First-principles data

We ran GGA-PBEsol on RbCdGaBr6 (P312) (on the lattice of RbCdInBr6) and found that its lowest optical phonon frequency at Γ (imaginary shown as negative) is 33.13 cm⁻¹, its average ε∞ is 3.302, its polarization-averaged long-wavelength refractive index is 1.817 and its optical anisotropy Δn (ne − no) is -0.207.

When Zr2N2O (I4/mmm) is calculated with HSE, the computed energy band gap is 2.71 eV.

When LiIn3P2Se2 (P-4m2) is calculated with HSE, the computed minimum vertical band gap is 1.757 eV.

We ran r²SCAN on monoclinic Pb5S2SeTe2 (C2/m) and found that its computed minimum vertical band gap is 0.834 eV.

When HfAg5 (P4/mmm) is calculated with HSEsol, the V/N is 17.6 Å³ per atom.

We ran optB88-vdW on triclinic ScO2 (P-1) and found that its N(E) within ~0.2 eV of EF is 0.321 states/eV per atom.

We ran PET-OMat-S (machine-learned potential) on tetragonal ZnHfN2 (I4_1/amd) and found that its bulk elastic modulus is 179 GPa.

When monoclinic IrAl3 (P2/c) is calculated with r²SCAN, the V/N is 14.4 Å³ per atom.

We ran r2SCAN+SOC on rhombohedral InGa3P2As2 (R3m) and found that its formation energy per atom is -0.42 eV atom⁻¹.

We ran HSE03 on tetragonal NbCo2Ga (I4/mmm) and found that its N(E) within ~0.4 eV of EF is 0.319 states/eV per atom, its spin polarization around the Fermi energy is -16.27 % and its maximum atom-resolved spin moment is 1.431 μB.

We ran r²SCAN on cubic Mg2GeO4 (Fd-3m) (-3% [001] uniaxial strain) and found that its V/N is 9.9 Å³ per atom. Experiment gives unstrained Mg2GeO4 (Fd-3m) a volume of 10.01 Å³/atom (diffraction).

We ran GGA-PBEsol on tetragonal Sr2Ge3Al5 (P-4m2) (remark: doubtful) and found that its N(E) within ~0.2 eV of EF is 0.416 states/eV per atom.

When rhombohedral Sr3La4O9 (R3) is calculated with HSE, the formation energy per atom is -3.14 eV atom⁻¹.

When trigonal Zr2O (P-3m1) is calculated with MS2, the N(E) within ~0.2 eV of EF is 0.305 states/eV per atom and the avg. Fermi velocity vF is 5.347 10⁵ m/s.

We ran GFN1-xTB (tight binding) on monoclinic ZrS3 (P2_1/m) (biaxial ε∥ = -2.4%, (001) plane) (remark: doubtful: it relaxed to a cell whose proportions differ from the given one's by over 8%) and found that its elastic strain energy is 8.518 meV/atom and its average of the two in-plane principal stresses (tension taken as positive) is -3.136 GPa.

When In2LuAlS6 (R3) is calculated with GGA-PBEsol, the V/N is 20.9 Å³ per atom.

We ran SevenNet-l3i5 (machine-learned potential) on monoclinic Sr2Bi2O2Te3 (C2/m) and found that its V/N is 28.7 Å³ per atom.

When cubic Zr3As4 (I-43d) is calculated with r²SCAN, the formation energy per atom is -1.08 eV atom⁻¹.

We ran r²SCAN on tetragonal MgVSn (P4/nmm) (at p = 4 GPa) and found that its N(E) within ~0.2 eV of EF is 0.570 states/eV per atom.

We ran GGA-PBEsol on tetragonal HfSc3Ta4Ga4 (I4mm) (remark: doubtful) and found that its ΔE_mix vs. P4/nmm ScTaGa and P4/nmm HfTaGa is 12.53 meV/atom.

When monoclinic K2PbBr4 (C2/m) is calculated with r²SCAN, the formation energy per atom is -1.69 eV atom⁻¹.

We ran HSE on tetragonal CdAs2 (I4_122) (-0.8% [001] uniaxial strain) and found that its lattice constant a is 8.085 Å, its c is 4.670 Å, its density is 5.706 g cm⁻³, its average nearest-neighbor distance ⟨dNN⟩ is 2.530 Å, its minimum first-shell coordination distance d_min of Cd is 2.723 Å and its distance from Cd to its farthest first-shell neighbor is 2.723 Å. Experimentally, unstrained CdAs2 (I4122) has a = 7.954, c = 4.678 Å. Experimentally, unstrained CdAs2 (tetragonal, I4122) has a density of 5.64 g/cm³.

We ran GGA-PBEsol on tetragonal CaGeN2 (I-42d) and found that its density is 4.489 g cm⁻³, its average nearest-neighbor distance ⟨dNN⟩ is 2.003 Å, its lattice constant a is 5.416 Å, its c is 7.097 Å and its average of the 4 shortest interatomic distances from the Ca site is 2.396 Å. As measured, CaGeN2 (I-42d) has a = 5.426, c = 7.154 Å (chalcopyrite).

When MoCo2Al3 (P4/mmm) is calculated with GGA-PBEsol, the lowest optical phonon frequency at Γ (imaginary shown as negative) is 134.3 cm⁻¹.

When monoclinic Al2SeSTe (Cc) is calculated with GGA-PBEsol (remark: without LO-TO splitting), the highest-frequency Γ mode without LO–TO splitting is 455 cm⁻¹.

We ran rVV10 on monoclinic AsSeF (P2_1/m) (remark: without LO-TO splitting) and found that its highest-frequency Γ mode without LO–TO splitting is 502 cm⁻¹.

We ran GGA-PBEsol on CsVS2 (C2/c) (-1% uniaxial strain along [010]) (remark: without LO-TO splitting) and found that its highest-frequency Γ mode without LO–TO splitting is 470 cm⁻¹.

When rhombohedral Cu2SnCl6 (R-3) is calculated with TM, the effective mass of electrons is 0.48 m_0.

When PtCu5 (P-62m) is calculated with PET-OMat-S (machine-learned potential), the C44 is 38.66 GPa, the isotropic Poisson ratio (VRH) is 0.365, the polycrystalline P-wave velocity is 4.404 km/s, the speed of sound (shear waves, polycrystal) is 2.031 km/s and the Debye temperature (elastic) is 292.7 K.

When tetragonal CuInCl4 (I-4) is calculated with DSH, the computed energy band gap is 5.16 eV.

When tetragonal Rb2SeCl4Br2 (I4/mmm) is calculated with r²SCAN, the effective mass of electrons is 0.51 m_0.

When cubic ZrAuCu4 (F-43m) (biaxial ε∥ = -1.6%, (111) plane) is calculated with EAM (force field), the elastic strain energy is 5.437 meV/atom and the average of the two in-plane principal stresses (tension taken as positive) is -4.045 GPa.